Calculated properties

Experiment gives Nd2Sn2O7 (Fd-3m) a formation enthalpy of -3061 kJ/mol, or -2.884 eV/atom (drop solution calorimetry with the oxides' enthalpies).
Q: What does r2SCANh give for neodymium stannate [No. 227]?
A: The energy of formation is -2.80 eV per atom.